PBE gives K3FeO3 in C2/m a largest atomic moment of 3.30 μB, a magnetisation of 0.00 T and a lead of parallel spins over the best other order of -166 meV per magnetic atom.

r²SCAN+U gives ReVCl₆ in Pnnm, No. 58 a net magnetic moment of 0.75 μB per atom.

r2SCAN gives RbK2FeO4 in Fmm2 a density of 3.28 g/cm³, an energy above competing phases of 18 meV/atom and a cohesive energy of 3.89 eV/atom.

PBE+U predicts that TcNiO₃ in R3̄, No. 148 has a largest atomic moment of 1.64 μB and a magnetisation of 0.00 T.

As measured, CdIn2O4 (Fd-3m) has a volume of 13.75 Å³/atom (diffraction). r²SCAN+rVV10 predicts that spinel CdIn2O4 in Fd-3m has a volume of 13.8 Å³ per atom.

In experiments on BiMn (NiAs type, P63/mmc), the saturation magnetisation is 0.855 T (0 K). In experiments on BiMn (low-temperature phase, NiAs type, P63/mmc), the ordered moment is 4 μB (for Mn, 10 K, neutron diffraction). r2SCAN predicts that BiMn in P6₃/mmc, No. 194 has a largest atomic moment of 4.23 μB, a magnetisation of 0.96 T, a size of the spin polarisation at Fermi level of 69 % and a lead of parallel spins over the best other order of 98 meV per magnetic atom.

r2SCAN predicts that Hg₃PtSr₆ in Immm, No. 71 has a volume of 34.4 Å³ per atom.

PBE predicts that Rh₅MnSc₂B₂ in P4/mbm, No. 127 has a density of 8.42 g/cm³, an energy above competing phases of -19 meV/atom, a cohesive energy of 6.08 eV/atom and a states at Fermi level of 0.41 per eV per atom.

HSE06 predicts that MgFeH4 in Cmcm has a theoretical band gap of 3.09 eV.

r²SCANh predicts that Si₂SeS₃ in C2, No. 5 has a net magnetic moment of 0.00 μB per atom.

r²SCAN+U gives CoK₂O₃ in C2/m, No. 12 a largest atomic moment of 2.84 μB, a magnetisation of 0.00 T and a lead of parallel spins over the best other order of -326 meV per magnetic atom.

r2SCAN gives HfNa₂F₆ in Fddd, No. 70 a net magnetic moment of 0.00 μB per atom.